Simulation summary

* Cd3HgMgO5 (space group P1): MACE-MPA-0 (machine-learned potential) volume 16.2 Å³/atom
* Co3MgC (space group Pm-3m), on the lattice of Co3ZnC: HSEsol theoretical band gap 0.00 eV
* Y2Ni2Ga (space group Immm), +0.75% biaxial strain in the (001) plane: PET-OMat-S (machine-learned potential) lowest optical phonon at the zone centre (negative if imaginary) 115.5 cm⁻¹
* Bi2Se2Te (space group C2/m): r2SCAN+D3(BJ) volume 31.1 Å³/atom; vs measured: Bi2Se2Te (R-3m): volume 29.43 Å³/atom (diffraction)
* CdS3SeZn3 (space group Pmm2): r2SCAN hole mass (harmonic mean over directions) 0.372 m_e
* Rh (space group P63/mmc), +1% biaxial strain in the (0001) plane: optB88-vdW density of states within about 0.2 eV of the Fermi level 1.492 states/eV per atom, mean Fermi velocity 4.110 10⁵ m/s
* Al2NP (space group Pmn21), ε_biax = +1% in the (001) plane: PBEsol volume 14.8 Å³/atom
* LuHBr (space group R-3m), on the lattice of LuHCl: vdW-DF-cx density of states within about 0.2 eV of the Fermi level 0.128 states/eV per atom
* C2FeNi5Zn2 (space group I4/mmm): PBEsol+DMFT largest lasting moment of a d shell in the paramagnet 0.688 μB, largest instantaneous moment of a d shell 1.861 μB, mass enhancement of the quasiparticles 1.412
* HfNSc2 (space group Immm): PBEsol volume 17.5 Å³/atom
* PbS2Se4Sn5 (space group C2/m): PBEsol bulk modulus 56 GPa
* Al5As2Sb3 (space group Imm2): r2SCAN theoretical band gap 1.28 eV
* PtSSe (space group C2/m), ε_biax = +2.4% in the (100) plane, all other strains zero: rev-vdW-DF2 theoretical smallest direct gap 0.782 eV
* CdPPt5 (space group P4/mmm): vdW-DF3-opt1 volume 15.6 Å³/atom
* AlO4V (space group F-43m), ε_biax = -2% in the (001) plane: HSE06 lowest optical phonon at the zone centre (negative if imaginary) -64.87 cm⁻¹
* TiMnRhGe (space group F-43m), +1.6% biaxial strain in the (001) plane: HSE06 theoretical band gap 0.88 eV
* Al3NbPtTi (space group Amm2): r2SCAN theoretical band gap 0.00 eV
* In2AlGaS4 (space group C2): HSE06 theoretical band gap 1.63 eV
* MgPbSn2Te4 (space group P2/m), +4.5% biaxial strain in the (001) plane, other dimensions held: HSE06 theoretical band gap 0.44 eV
* MoPd (space group Pmma): PET-OMAD-S (machine-learned potential) volume 14.7 Å³/atom
* HfS6Zr2 (space group C2/m): r2SCAN mean electronic relative permittivity 8.897, long-wavelength refractive index (mean over directions) 2.983
* CaFH3K2 (space group Immm), ε_biax = +1% in the (001) plane: r2SCAN lowest optical phonon at the zone centre (negative if imaginary) 67.13 cm⁻¹
* BaFScSi (space group P4/nmm): HSE06 theoretical smallest direct gap 1.400 eV, shear modulus (Hill average) 24.42 GPa, Young's modulus (Hill average) 61.69 GPa, elastic constant C11 93.95 GPa, elastic constant C12 21.33 GPa, elastic constant C13 30.34 GPa
* GaIn4Sb3Te3 (space group Pmm2): HSE06 (remark: doubtful: it includes the strain energy of another functional's geometry) energy of mixing from Ga5Sb3Te3 and In5Sb3Te3 in the Pmm2 structure -0.372 meV/atom
* O4ScV (space group P2/c): PET-MAD-S 1.6+D3(BJ) (machine-learned potential) lowest optical phonon at the zone centre (negative if imaginary) 96.67 cm⁻¹
* BaCuGe3 (space group I4mm): r2SCAN theoretical band gap 0.00 eV
* B2 AlCo: AM05 (remark: without LO-TO splitting) highest zone-center phonon frequency 346 cm-1
* Cd3Te4Zn (space group Cm): LDA volume 31.0 Å³/atom
* Sb2Te3 (space group P21/m): HISS mean electron effective mass 0.11 m_e
* Cl2FHgTl (space group P21/m): HSE06+BSE binding energy of the lowest direct exciton 0.964 eV, refractive index at 589 nm with excitons 2.270
* hexagonal Gd2O3 (space group P-3m1), +1.12% shear strain between [1-100] and [0001]: DD-r2SCANH largest spin moment on one atom 6.936 μB
* GaSe3Y (space group P3m1): r2SCAN+rVV10 hole mass (harmonic mean over directions) 0.521 m_e